First-principles data

[a Pourbaix diagram (r2SCAN+rVV10, with tabulated energies of ions and oxides)] Pb3CdZn2O12H6 in P21/c, pH: 7: driving force to decompose in water at pH 7 and 0 V = 0.33 eV per atom, share of its atoms other than O and H that dissolve or leave as gas at pH 7 and 0 V = 50 %, volume of the solids with oxygen that it turns into at pH 7 and 0 V, over its own = 0.0
[r2SCAN] InCr2Nb3 in P42/mmc, nonmagnetic calculation: formation energy = 0.29 eV per atom
[r2SCAN+rVV10] Rh5As4P in P4/mmm: formation energy = -0.26 eV per atom
[r2SCAN] Ge2Si in P-1: density = 4.39 g/cm³, energy above competing phases = 7 meV/atom, cohesive energy = 4.14 eV/atom
[r2SCAN] BiAu3CaF2 in P4mm: formation energy = -1.60 eV per atom
[HSE06] BaS3O9 in C2: computed least direct gap = 4.35 eV, density = 2.43 g/cm³, energy above competing phases = -7 meV/atom
[r2SCAN+rVV10] Sn2Al2O5 in P21: magnetic moment = 0.00 μB per atom
[r2SCAN] CoCuF8 in C2/c: magnetic moment = 0.20 μB per atom
[PBEsol] MgFeGe in P4/nmm: computed band gap = 0.00 eV
[r2SCAN+U] NiAl3O4(OH)4 in Pmn21: shear modulus = 99 GPa, Young's modulus = 242 GPa
[r2SCAN] SnCs2GeCl6(1 1 1) surface in Fm-3m (remark: may be polar): surface energy = 0.33 J/m²
[r2SCAN] OsTaC in P3m1: density = 16.44 g/cm³, energy above competing phases = 526 meV/atom, cohesive energy = 7.83 eV/atom, states at Fermi level = 0.75 per eV per atom
[r2SCAN] HgAg5Ti in P21/m: volume = 17.8 Å³ per atom
[r2SCAN] CoFeSb2 in P-3m1: magnetic moment = 0.00 μB per atom
[r2SCAN] Cu2Co2MgCa in Imm2: largest atomic moment = 1.66 μB, magnetisation = 0.00 T, size of the spin polarisation at Fermi level = 0.00 %, lead of parallel spins over the best other order = -34 meV per magnetic atom
[r2SCAN] rutile MnF2 in P42/mnm: largest atomic moment = 4.22 μB, magnetisation = 0.00 T, lead of parallel spins over the best other order = -32 meV per magnetic atom; vs experiment: ordered moment 5 μB (rutile, for Mn)
[r2SCAN] C7HN(0 2 1) surface in Pnma: surface energy = 0.06 J/m²
[r2SCAN] Ru2VB in P21/c: density = 9.69 g/cm³, energy above competing phases = 55 meV/atom, cohesive energy = 6.27 eV/atom, states at Fermi level = 0.54 per eV per atom
[r2SCAN+rVV10] CuInO5As in P-1: density = 5.72 g/cm³, energy above competing phases = 34 meV/atom, cohesive energy = 4.43 eV/atom
[r2SCAN+rVV10] NiHgSe2 in P-1, nonmagnetic calculation: volume = 20.1 Å³ per atom
[r2SCAN+rVV10] NiBSb2 in P-4m2: density = 7.17 g/cm³, energy above competing phases = 82 meV/atom, states at Fermi level = 0.41 per eV per atom
[r2SCAN+U] Cr2NiGeO6 in R3: density = 5.72 g/cm³, energy above competing phases = 30 meV/atom
[r2SCAN] Ta2Mg2YLaCa2O12 in P1: density = 6.26 g/cm³, energy above competing phases = 1 meV/atom, cohesive energy = 6.69 eV/atom
[r2SCAN] LiPtH3 in Cmcm: volume = 9.3 Å³ per atom
[r2SCAN] Ni4Co3 in Cmcm: largest atomic moment = 2.04 μB, magnetisation = 1.35 T, size of the spin polarisation at Fermi level = 59 %, lead of parallel spins over the best other order = 16 meV per magnetic atom
[HSEsol] ZnSb2Te4 in P-3m1 (remark: the crystal is unstable): energy given off on taking up O2 = 4.35 eV per molecule
[r2SCAN] HfScY2La3BaO12 in P21: density = 6.52 g/cm³, energy above competing phases = 24 meV/atom, cohesive energy = 7.06 eV/atom
[r2SCAN] NiLa2Ba2As4 in Pm: density = 5.57 g/cm³, energy above competing phases = 93 meV/atom, cohesive energy = 4.44 eV/atom, states at Fermi level = 0.30 per eV per atom
[r2SCAN] SnSc2Ge in C2/m: density = 5.46 g/cm³, energy above competing phases = 40 meV/atom, cohesive energy = 4.55 eV/atom, states at Fermi level = 0.59 per eV per atom
[r2SCAN] Ta3Te in C2/m: magnetic moment = 0.00 μB per atom
[r2SCAN] ZnCo2Ti8C8 in I4/mmm: largest atomic moment = 1.55 μB, magnetisation = 0.00 T, size of the spin polarisation at Fermi level = 0.00 %, lead of parallel spins over the best other order = -5 meV per magnetic atom
[r2SCAN+U] MnLa2BaO6 in Immm: formation energy = -3.08 eV per atom